Computed values

AgCuCoSn (F-43m), at 5 GPa
functional: DFT-r2SCAN
remark: doubtful
magnetization M: 0.39 Bohr magnetons per atom

Ga3AlPAs3 (Cm), ε_biax = +0.8% in the (010) plane
functional: DFT-r2SCAN
longest As–X distance (X = first-shell neighbor): 2.484 angstrom
out-of-plane strain ε⊥ for the (010) orientation: -0.410 %

Pb8S2Se3Te3 (Pm)
functional: DFT-PBE
formation energy from the elements: -0.40 eV per atom

Ga3ScO6 (Cm), -3.6% biaxial strain in the (001) plane
functional: DFT-PBE
computed E_gap: 2.71 eV

antifluorite Rh2P, lattice fixed to that of Rh2As
functional: DFT-PBEsol
mean density of states in a window of roughly ±0.2 eV centred on EF: 0.373 states/eV per atom
average electron speed at the Fermi level: 7.544 10⁵ m/s
G_Hill: 60.51 GPa
VRH-averaged elastic modulus E: 159.6 GPa
elastic stiffness c11: 337.6 GPa
elastic stiffness c12: 51.65 GPa

GeSi3O8 (C2), -1.6% [010] uniaxial strain
functional: MACE-MPA-0 (machine-learned potential)
energy difference ΔE with respect to the unstrained lattice: 0.583 meV per atom
uniaxial stress (tension positive): -0.735 GPa

MoPtS4 (P-6m2)
functional: rev-vdW-DF2
formation energy from the elements: -0.43 eV per atom

Ga4Al3PAs6 (R3m), at a pressure of 1.5 GPa
functional: GFN1-xTB (tight binding)
atomic volume: 22.3 Å³ per atom

SrHfO3 (P4/mbm)
functional: DFT-PBE
computed direct gap Eg,dir: 3.910 eV
expt.: SrHfO3 (Pnma): band gap = 6.1 eV (film, spectroscopic ellipsometry)

K3Sb (P6_3/mmc), ε_biax = +2% in the (0001) plane
functional: DFT-PBEsol
out-of-plane strain ε⊥ for the (0001) orientation: -0.483 %

YIn4N5 (I4/m)
functional: DFT-PBE
θD^el: 480.8 K

NiPS3 (C2/m), +2.25% shear strain between [100] and [010]
functional: PBE+D3(BJ)
magnetization M: 0.00 Bohr magnetons per atom

Ho2Co6As5 (I4/mmm)
functional: DFT-PBE
lattice constant a: 3.937 angstrom
lattice constant c: 25.35 angstrom

MnCo2Pd (P4mm)
functional: DFT-PBE
magnetization M: 1.85 Bohr magnetons per atom

4H-SiC (P6_3mc), under uniaxial strain of +2.4% in the [1-100] direction, other dimensions fixed
functional: DFT-r2SCAN
computed E_gap: 2.49 eV
expt.: unstrained SiC (4H, P63mc): band gap = 3.23 eV (approximate)

Ag2Cu3InSn2 (Pm), at a pressure of 3 GPa
functional: DFT-PBE
mean density of states in a window of roughly ±0.2 eV centred on EF: 0.351 states/eV per atom

Ba2Ti2Co2As4O (I4/mmm), ε_biax = -1.2% in the (001) plane
functional: CHGNet 0.3.0 (machine-learned potential)
atomic volume: 20.0 Å³ per atom

ScCuZn (Cmcm)
functional: DFT-PBEsol
remark: without LO-TO splitting
maximum zone-center phonon frequency (no LO-TO splitting): 238 cm⁻¹

LaLi2In (Fm-3m), at a pressure of 2 GPa
functional: DFT-PBEsol
lowest ω_opt(Γ) (< 0 if imaginary): 102.1 cm⁻¹

HfZrC2 (Fd-3m)
functional: DFT-r2SCAN
mean density of states in a window of roughly ±0.4 eV centred on EF: 0.133 states/eV per atom

InGaAlAs3 (P3m1)
functional: DFT-PBEsol
bulk modulus: 65 GPa

ScAlGa2N4 (Pm), [001]–[100] shear strain: +3.6%
functional: DFT-PBEsol
nearest-neighbor distance averaged over all atoms: 1.930 angstrom
shortest Sc nearest-neighbour distance: 2.019 angstrom
longest Sc–X distance (X = first-shell neighbor): 2.117 angstrom

LaLuNb2O8 (C2)
functional: HSE06@PBE
computed direct gap Eg,dir: 5.746 eV

CdS (P-6m2)
functional: SevenNet-0 (machine-learned potential)
remark: doubtful: it includes the strain energy of another functional's geometry
formation energy from the elements: -0.38 eV per atom
expt.: CdS (hexagonal, P63mc): formation enthalpy = -161.9 kJ/mol

CuInTe2 (R3m)
functional: MS2
mean density of states in a window of roughly ±0.2 eV centred on EF: 0.102 states/eV per atom

KNa7B4O10 (P1)
functional: PBE+D3(BJ)
remark: doubtful: it includes the strain energy of another functional's geometry
formation energy from the elements: -2.12 eV per atom

ZrSn2PtTe8 (C2/m)
functional: DFT-r2SCAN
mean density of states in a window of roughly ±0.4 eV centred on EF: 0.416 states/eV per atom

IrCo2 (I4/mcm)
functional: DFT (LDA)
remark: doubtful: it includes the strain energy of another functional's geometry
formation energy from the elements: 0.53 eV per atom

MgZn5O6 (P31m), ε_biax = +1% in the (10-10) plane
functional: PBE0@PBE
computed direct gap Eg,dir: 3.533 eV

Sn4Se4TeS3, isolated sheet
functional: DFT-HSE06
E_vac − E_CBM: 5.07 eV

CrTiN2 (P6_3/mmc)
functional: DFT-PBEsol
formation energy from the elements: -1.11 eV per atom

Ge3Si3N8 (Pm), at a pressure of 4 GPa
functional: DFT-PBEsol
harmonic average of the effective mass of holes over crystal directions: 1.293 mₑ